First-principles data

In3GaSe2S2 (space group P3m1) (at 3 GPa) was studied in PBE+D3(BJ), where its computed E_g^dir equals 0.682 eV.
SnSi₄ (space group R3̄m) was studied in RPBE (remark: doubtful: the gap is so narrow that the bands may be crossed or inverted), where its computed band-gap energy equals 0.12 eV.
Within PBE, Pb₂Hg₂S₃Se (space group P3m1) is found to have a computed band-gap energy of 0.35 eV.
fluorite cadmium fluoride was studied in PBEsol, where its cell length a equals 5.396 angstrom, its crystallographic density D_x equals 6.358 g/cm3, its mean nearest-neighbour distance equals 2.337 angstrom, its min. F–1NN distance equals 2.337 angstrom and its maximum first-shell F–neighbour separation r_max equals 2.337 angstrom. As measured, CdF2 (Fm-3m) has a = 5.388 Å and a density of 6.39 g/cm³.
Within PBE, ZrTiN2 (space group C2/m) is found to have a near-Fermi-level density of states (DOS, window half-width ≈ 0.2 eV) of 0.417 states/eV per atom.
A sheet of GeSnS2Se2 was studied in PBEsol, where its cell length a equals 3.603 angstrom, its b equals 6.243 angstrom, its mean nearest-neighbour distance equals 2.509 angstrom, its out-of-plane distance between the outermost atoms equals 3.188 angstrom, its min. Ge–1NN distance equals 2.472 angstrom and its maximum first-shell Ge–neighbour separation r_max equals 2.541 angstrom.
NbTaC₂ (space group P4/mmm) was studied in r²SCAN, where its atomic volume equals 11.2 Å^3/atom.
Within PBE, B2 CoTi (space group Pm-3m) is found to have a total magnetic moment per atom of 0.44 Bohr magnetons per atom.
Within PBE, NbMoS₃Se (space group P3m1) (+1% strain along the [11̄00] axis, no transverse cell relaxation) is found to have a computed band-gap energy of 0.00 eV.
NbWS4 (space group Cm) (-3% uniaxial strain along [010]) was studied in rev-vdW-DF2, where its near-Fermi-level density of states (DOS, window half-width ≈ 0.2 eV) equals 0.509 states/eV per atom, its energy relative to the unstrained structure equals 11.40 meV per atom and its applied uniaxial stress (σ > 0 for tension) equals -6.540 GPa.
Within PBEsol, Ti4NbN5 (space group C2/m) (+1% biaxial strain in the (010) plane) is found to have an atomic volume of 9.7 Å^3/atom.
B2 CoFe (space group Pm3̄m) was studied in r²SCAN, where its total magnetic moment per atom equals 2.44 Bohr magnetons per atom. Experimentally, it has a saturation moment per atom of 2.35 μB (CuZn type, 0 K, ordered state).
Within SevenNet-0 (machine-learned potential), CrFeHgZn (space group P4mm) (at 6 gigapascals) (remark: not the ground state) is found to have an atomic volume of 14.1 Å^3/atom.
A freestanding sheet of HfZrSe₄ was studied in WC, where its electron affinity equals 5.17 eV.
rutile tin dioxide was studied in PBE (remark: doubtful: it includes the strain energy of another functional's geometry), where its formation energy per atom equals -1.64 eV/atom. Experiment gives it a formation enthalpy of -138.8 kcal/mol (rutile).
Within HSE06, SnGe₂Te₃ (space group P3̄m1) (+4.5% axial strain in the [112̄0] direction) is found to have a computed band-gap energy of 0.00 eV.
Mg₃ZnO₄ (space group Cmmm) was studied in LDA, where its Voigt–Reuss–Hill shear modulus equals 120.7 GPa, its E_Hill equals 293.5 GPa, its relative energy vs. the P4/mmm polymorph equals -0.08 meV per atom, its Voigt-Reuss-Hill Poisson ratio ν_VRH equals 0.216 and its speed of sound (longitudinal, polycrystalline) equals 8.541 km s⁻¹.
GeBiSb₃Se₇ (space group P3m1) was studied in rev-vdW-DF2, where its formation energy per atom equals -0.28 eV/atom.
Mg₂HfGeO₆ (space group R3) was studied in SevenNet-0 (machine-learned potential) (remark: without LO-TO splitting), where its highest optical phonon frequency at Γ equals 668 cm^-1.
W3GeSi5 (space group Cm) (+4.5% shear strain between [001] and [010]) was studied in PET-MAD-S 1.6 (machine-learned potential), where its energy relative to the unstrained structure equals 17.60 meV per atom and its shear stress σ_s equals 9.328 GPa.
Within r²SCAN, GaAl₂Sb₂As (space group Imm2) (biaxially strained by +1% in the (001) plane) is found to have a maximum first-shell Ga–neighbour separation r_max of 2.660 angstrom and a lattice strain Δd/d_0 of the (001) planes of -0.937 %.
Within PBE, YHg (space group Pm3̄m) (using the CaHg cell parameters) is found to have a B_0 of 49 GPa.
Within PBEsol+D3(BJ), Ga₄SbAs₃ (space group P4̄3m) (using the In₄SbAs₃ cell parameters) is found to have a B_0 of 22 GPa.
rock-salt lead telluride was studied in GW (G₀W₀@LDA), where its computed band-gap energy equals 0.91 eV. When it is measured, the band gap is 0.31 eV (rock salt, 300 K).